Crystal; Symmetry; measured; Method; V/N [A^3/atom]
MgInAlO₄; R3m; -; DFT (PBE); 11.5
ZrBe; C2/m; -; PET-OMAD-S (machine-learned potential); 15.8
cubic SrNbO₃; -; SrNbO3 (Pnma): volume = 13.07 Å³/atom (diffraction); r2SCAN+rVV10; 13.1
SnSi₂Ge₃; Cmc2₁; -; PET-OMat-S (machine-learned potential); 24.2
zinc-blende AlN; -; AlN (P63mc): volume = 10.43 Å³/atom (diffraction); revPBE; 10.9
CoNi₃Ge₂Si₂; Pm; -; SevenNet-0 (machine-learned potential); 12.7
Sc₃Ga₅BAl₃N₁₂; P31m; -; r2SCAN meta-GGA; 11.3
B3 ZnO; -; ZnO (P63mc): volume = 11.90 Å³/atom (293 K, diffraction); DFT (PBE); 12.3